{"formula": "alpha-LiAlO2", "sg": "R-3m", "xc": "PBE+D4", "harmonic mean of the directional hole effective masses [m0]": 1.736}
{"formula": "cubic antiperovskite Na3OCl", "case": "(001) biaxial strain, ε_∥ = +2%, ε_⊥ = 0", "xc": "DFT-PBE", "calculated direct band gap [eV]": 2.201}
{"formula": "ordered Sc0.5In0.5N", "sg": "No. 123", "xc": "DFT (LDA)", "lattice parameter a [Å]": 3.187, "c-axis lattice parameter [Å]": 4.560, "calculated density [g/cm³]": 6.734, "⟨d_NN⟩ [Å]": 2.253, "shortest N–X distance (X in the first shell) [Å]": 2.253, "longest N–X distance (X = first-shell neighbor) [Å]": 2.280}
{"formula": "ordered Si0.5Sn0.5", "sg": "No. 119", "xc": "DFT (LDA)", "electronic density of states near the Fermi level (within about 0.2 eV) [states/eV per atom]": 0.402, "average band velocity magnitude at E_F [10⁵ m/s]": 12.49}
{"formula": "AlSb", "sg": "F-43m", "case": "+3% biaxial strain in the (111) plane", "xc": "PET-MAD-S 1.6+D3(BJ) (machine-learned potential)", "strain-induced change in total energy [meV atom⁻¹]": 18.41, "average in-plane normal stress (+ tensile, − compressive) [GPa]": 3.236}
{"formula": "4H-SiC", "case": "-1.6% equibiaxial strain in (0001)", "xc": "EDIP (force field)", "mean atomic volume [Å^3/atom]": 10.1, "measured": "unstrained SiC (R3m): volume = 10.35 Å³/atom (diffraction)"}
{"formula": "cubic BaCl2", "sg": "Fm-3m", "xc": "PBE+D3(BJ)", "remark": "without LO-TO splitting", "highest Γ-point phonon frequency [cm-1]": 164}
{"formula": "MoSTe", "sg": "No. 164", "case": "(0001) biaxial strain, ε_∥ = +3%, ε_⊥ = 0", "xc": "PBE+D3(BJ)", "remark": "doubtful: the gap is so narrow that the bands may be crossed or inverted", "calculated bandgap [eV]": 0.03}
{"formula": "PbTiO2Te", "sg": "No. 123", "xc": "MACE-MPA-0 (machine-learned potential)", "remark": "without LO-TO splitting", "highest Γ-point phonon frequency [cm-1]": 315}
{"formula": "AuCuAl4", "sg": "I422", "case": "+2% uniaxial strain along [001], other dimensions held", "xc": "MACE-MPA-0 (machine-learned potential)", "strain-induced change in total energy [meV atom⁻¹]": 3.560, "uniaxial stress σ (positive in tension) [GPa]": 3.337}
{"formula": "Li2Sb2O3Te3", "sg": "No. 146", "case": "uniaxially strained by -2% along [0001]", "xc": "DFT-PBEsol", "electronic density of states near the Fermi level (within about 0.2 eV) [states/eV per atom]": 0.093, "strain-induced change in total energy [meV atom⁻¹]": 1.796, "uniaxial stress σ (positive in tension) [GPa]": -1.294}
{"formula": "RbOH", "sg": "Cmcm", "case": "+3% shear strain between [010] and [001]", "xc": "DFT-r2SCAN", "⟨d_NN⟩ [Å]": 1.554, "shortest Rb–X distance (X in the first shell) [Å]": 2.735, "longest Rb–X distance (X = first-shell neighbor) [Å]": 3.204}
{"formula": "MoNbAl4", "sg": "P2", "case": "at 5 GPa", "xc": "DFT-PBE", "longest Mo–X distance (X = first-shell neighbor) [Å]": 3.109, "ΔV/V_0 [%]": -3.532}
{"formula": "LaPdFeGe2", "sg": "No. 22", "case": "(001) biaxial strain, ε_∥ = -2.4%, ε_⊥ = 0", "xc": "DFT-PBEsol", "⟨d_NN⟩ [Å]": 2.576, "shortest Ge–X distance (X in the first shell) [Å]": 2.423, "longest Ge–X distance (X = first-shell neighbor) [Å]": 2.556}
{"formula": "ZrPb4Ge5", "sg": "No. 82", "xc": "DFT-PBEsol", "mean atomic volume [Å^3/atom]": 31.0}
{"formula": "Co3PtSiGe", "sg": "Pm", "xc": "revPBE", "remark": "doubtful: it includes the strain energy of another functional's geometry", "heat of formation [eV per atom]": -0.23}